MS1 run on Zn2SrK2S4 (space group C2/m, #12), point defect Sr_K^0, 27-atom host supercell finished: calculated largest E_g near the Fermi energy = 2.687 eV, calculated HOMO-LUMO gap = 0.000 eV
HSE06 hybrid DFT run on PtSi4P4 (space group P1, #1), point defect As_P (site 3 of 4), dopant: As, 25% finished: calculated largest E_g near the Fermi energy = 0.447 eV, calculated HOMO-LUMO gap = 0.447 eV
HSE06 hybrid DFT run on AlWO4 (space group C2/m, #12), point defect Ti_Al, 1-in-8 replacement (remark: doubtful: a missing or small moment may come from starting with too little spin, or none) finished: calculated largest E_g near the Fermi energy = 1.956 eV, calculated HOMO-LUMO gap = 0.000 eV
r2SCAN+D3(BJ) run on Zn2CdMg3Te6 (space group Cm, #8), point defect Li_Zn (site 1 of 2), dopant: Li, 25% finished: calculated largest E_g near the Fermi energy = 2.235 eV, calculated HOMO-LUMO gap = 0.000 eV
PBEsol0 run on chalcopyrite AgInSe2 (space group I-42d) finished: calculated largest E_g near the Fermi energy = 1.484 eV, calculated HOMO-LUMO gap = 1.484 eV [measured: band gap 1.24 eV (chalcopyrite, 300 K)]
HSE06 hybrid DFT run on potassium germyl (KGeH3) (space group Pmn2_1, #31), point defect V_Ge^0, 40-atom host supercell finished: calculated largest E_g near the Fermi energy = 3.116 eV, calculated HOMO-LUMO gap = 3.116 eV
r2SCAN meta-GGA run on Zn3HgMg2S6 (space group Cm, #8), point defect Sb_Zn (site 3 of 3), 1-in-9 replacement finished: calculated largest E_g near the Fermi energy = 0.846 eV, calculated HOMO-LUMO gap = 0.489 eV
PBEsol+SOC run on cubic magnesium peroxide finished: calculated largest E_g near the Fermi energy = 3.822 eV, calculated HOMO-LUMO gap = 3.822 eV [measured: MgO2 (Pa-3): optical gap 4.41 eV (nanostructure, UV-Vis absorption)]
HSE06 hybrid DFT run on BiAlCdTe (space group R3m, #160) finished: calculated largest E_g near the Fermi energy = 0.573 eV, calculated HOMO-LUMO gap = 0.573 eV
PBE0 run on WMo3S2Te6 (space group Pmm2) finished: calculated largest E_g near the Fermi energy = 1.663 eV, calculated HOMO-LUMO gap = 1.663 eV
HSE06 hybrid DFT run on Na2BSO4F3 (space group P-1, #2), point defect Mg_Na (next to 3 F and 3 O), 1-in-8 replacement finished: calculated largest E_g near the Fermi energy = 7.151 eV, calculated HOMO-LUMO gap = 0.000 eV
DD-RSH-CAM+SOC run on PZT 50/50 (Pb2ZrTiO6) (space group Cm, #8), point defect V_Pb^0 (5-fold site), 40-atom host supercell (remark: doubtful) finished: calculated largest E_g near the Fermi energy = 2.340 eV
HSE12 run on titanium disulfide (TiS2), point defect Zr_Ti in a sheet, 1-in-12 replacement finished: calculated largest E_g near the Fermi energy = 0.899 eV, calculated HOMO-LUMO gap = 0.899 eV
DSH run on boron nitride (BN) (space group P-6m2, #187), point defect Au_B (site 1 of 2), dopant: Au, 3.12% (remark: doubtful) finished: calculated largest E_g near the Fermi energy = 3.199 eV [measured: undoped BN (P-6m2): optical gap 6.04 eV (deep-UV cryogenic micro-photoluminescence of the exciton)]
HSE06 hybrid DFT run on IrLiK3O4 (space group C2/c, #15) finished: calculated largest E_g near the Fermi energy = 2.254 eV, calculated HOMO-LUMO gap = 2.254 eV, largest atomic spin magnetic moment = 1.448 Bohr magnetons
evGW0@r2SCAN run on silver thioarsenate (Ag3AsS4) (space group Pmn2_1, #31) (remark: doubtful) finished: calculated largest E_g near the Fermi energy = 1.355 eV
r2SCAN meta-GGA run on HfGe3Si2N8 (space group R3m, #160), point defect V_N^0 (next to 2 Ge and 2 Si), 28-atom host supercell finished: calculated largest E_g near the Fermi energy = 0.402 eV, calculated HOMO-LUMO gap = 0.000 eV
HSE06 hybrid DFT run on TiBaN2 (space group P4/nmm, #129), point defect V_Ti^0, 32-atom host supercell finished: calculated largest E_g near the Fermi energy = 1.320 eV, calculated HOMO-LUMO gap = 0.000 eV, total spin moment m_s of the cell = 4 Bohr magnetons, largest atomic spin magnetic moment = 0.979 Bohr magnetons
HSE06 hybrid DFT run on InSc4Y2N7 (space group C2/m, #12), point defect Y_Sc^0 (site 2 of 2), 42-atom host supercell finished: calculated largest E_g near the Fermi energy = 1.508 eV, calculated HOMO-LUMO gap = 1.508 eV
HSE03 run on WSrBa2O6 (space group C2/m, #12) finished: calculated largest E_g near the Fermi energy = 4.089 eV, calculated HOMO-LUMO gap = 4.089 eV
HSE06 hybrid DFT run on PtMgO3 (space group R3c, #161), point defect In_Mg, 1-in-8 replacement (remark: doubtful: the moment doesn't fit the electron count, so bands are partly filled on this k-mesh) finished: calculated largest E_g near the Fermi energy = 2.394 eV, calculated HOMO-LUMO gap = 0.000 eV, total spin moment m_s of the cell = 0.713 Bohr magnetons, largest atomic spin magnetic moment = 0.129 Bohr magnetons
HSE06 hybrid DFT run on Bi12Sn3S19Cl2 (space group Cm, #8), two solute atoms near each other finished: calculated largest E_g near the Fermi energy = 0.768 eV, calculated HOMO-LUMO gap = 0.000 eV
HSE06 hybrid DFT run on zinc telluride (ZnTe) (space group P6_422, #181), point defect As_Zn, 1-in-12 replacement finished: calculated largest E_g near the Fermi energy = 0.483 eV, calculated HOMO-LUMO gap = 0.483 eV, total spin moment m_s of the cell = 1 Bohr magnetons, largest atomic spin magnetic moment = 0.433 Bohr magnetons [measured: undoped ZnTe (F-43m): band gap 2.3 eV (bulk)]
HSE06 hybrid DFT run on Mg2SiO4 (space group I41/amd) finished: calculated largest E_g near the Fermi energy = 6.998 eV, calculated HOMO-LUMO gap = 6.998 eV [measured: Mg2SiO4 (forsterite, Pnma): band gap 8.7 eV (300 K, normal-incidence specular reflectance)]
HISS run on ZrHfY4O10 (space group P-1, #2), point defect F_O (site 4 of 5), 1-in-20 replacement finished: calculated largest E_g near the Fermi energy = 4.765 eV, calculated HOMO-LUMO gap = 1.824 eV, total spin moment m_s of the cell = 1 Bohr magnetons, largest atomic spin magnetic moment = 0.212 Bohr magnetons
HSE06 hybrid DFT run on Cd7Se2Te5 (space group R3m), Hg substituting for Cd (site 4 of 7), 1 in 21 finished: calculated largest E_g near the Fermi energy = 0.956 eV, calculated HOMO-LUMO gap = 0.956 eV [measured: Cd7Se2Te5 (alloy, F-43m): band gap 1.39 eV (film, 295 K, band-edge)]
r2SCAN meta-GGA run on fergusonite lutetium niobate, point defect Mn_Nb, dopant: Mn, 25% finished: calculated largest E_g near the Fermi energy = 1.743 eV, calculated HOMO-LUMO gap = 1.743 eV
HSE06+D3(BJ) run on In4Ga4Se7Te (space group P1) finished: calculated largest E_g near the Fermi energy = 0.671 eV, calculated HOMO-LUMO gap = 0.671 eV
HISS run on lutetium orthovanadate (LuVO4) (space group Cmcm, #63), point defect Ti_V, 1-in-6 replacement finished: calculated largest E_g near the Fermi energy = 4.006 eV, calculated HOMO-LUMO gap = 1.487 eV, total spin moment m_s of the cell = 1 Bohr magnetons, largest atomic spin magnetic moment = 0.474 Bohr magnetons [measured: undoped LuVO4 (I41/amd): band gap 3.76 eV (optical absorption)]
GW (G₀W₀@r2SCAN) run on 2H-BaNiO3 (space group P63/mmc) finished: calculated largest E_g near the Fermi energy = 2.959 eV, calculated HOMO-LUMO gap = 2.959 eV
HSE06 hybrid DFT run on MgLi2GeS4 (space group I-4, #82), point defect S_Ge^0, 32-atom host supercell finished: calculated largest E_g near the Fermi energy = 1.446 eV, calculated HOMO-LUMO gap = 1.446 eV
HSE06 hybrid DFT run on 2H-gallium phosphide, point defect Nb_Ga, 1-in-18 replacement finished: calculated largest E_g near the Fermi energy = 1.409 eV, calculated HOMO-LUMO gap = 1.409 eV, total spin moment m_s of the cell = 2 Bohr magnetons, largest atomic spin magnetic moment = 1.313 Bohr magnetons [measured: GaP (P63mc): band gap 2.19 eV (nanostructure, film, 10 K, photoluminescence excitation)]